Formula & Symmetry & Case & Method & Volume [Å³ per atom] & experiment \\
\hline
CH7N7O4 & Pc, no. 7 & - & rVV10 & 9 & volume = 9.59 Å³/atom (293 K, diffraction) \\
Br2 Cl4 Se1 Tl2 & I4/mmm, no. 139 & under biaxial strain of -3% in the (001) plane & HSE06 & 29 & - \\
ordered Cs1.5Rb0.5O & P-4m2, no. 115 & - & r2SCAN & 30 & - \\
C6H8B2Te4 & P-1, no. 2 & external pressure of 2 GPa & r2SCAN+D3(BJ) & 14 & - \\